Sr2Cu3Ge5 in Ibam / r2SCAN / magnetization M 0.00 Bohr magnetons per atom
Ba2HgO3 in No. 166 / HSE06 / magnetization M 0.00 Bohr magnetons per atom
FeNiSi in Pnma, double counting: fixed, kelvin: 600 / r2SCAN+DMFT at 600 K with a fixed double counting, paramagnetic / DMFT bandgap Eg in the PM phase 0.0 eV
Rh in Fm-3m / r2SCAN / formation energy per atom 0.00 eV per atom
TlGa31O48 in P1, (101) surface / r2SCAN / surface energy per unit area 1.28 J m⁻²
HfNTa2 in No. 129, temperature: 1600 / PET-MAD, by classical dynamics at 300 K / linear thermal expansion coefficient at 300 K from molecular dynamics with a universal interatomic potential 8.0 10⁻⁶/K
Al4Ba7Ge9 in No. 42 / r2SCAN+rVV10 / volume 28.7 Å³/atom
W5Si3-type pentavanadium trisilicide, (102) slab / r2SCAN / workfunction 4.33 eV
Sc5Te4 in No. 87, temperature: 1600 / PET-OMat, by classical dynamics at 300 K / linear thermal expansion coefficient at 300 K from molecular dynamics with a universal interatomic potential 17.1 10⁻⁶/K
HfPd in No. 63, (110) slab / r2SCAN / surface energy per unit area 1.90 J m⁻²
molybdenum disulphide in No. 194, (0001) slab / HSE06, as a correction to r2SCAN+rVV10 / E_vac − E_VBM (HSE06) 5.48 eV / electron affinity (EA) from the HSE06 hybrid functional 4.25 eV; vs experiment: MoS2 (2H monolayer, P63/mmc): ionisation energy = 6.02 eV (monolayer, UPS); MoS2 (P63/mmc): electron affinity = 4 eV
PtTaTe5 in No. 63, (010) slab / r2SCAN+D4 / surface energy per unit area 0.15 J m⁻²